Simulation summary

Q: What does HSE06@PBE give for polar orthorhombic HfO2 [Pca21] (+2% uniaxial strain along [100])?
A: The calculated smallest direct gap is 6.507 eV.
In the lab, unstrained HfO2 (phase not stated) shows a smallest direct gap of 5.9 eV.

Task: estimate the LAK result for ScPb2NbO6 [P4/mmm].
Answer: calculated smallest direct gap 1.938 eV
In experiments on ScPb2NbO6 (alloy, Pm-3m), the band gap is 3.2 eV (optical absorption edge).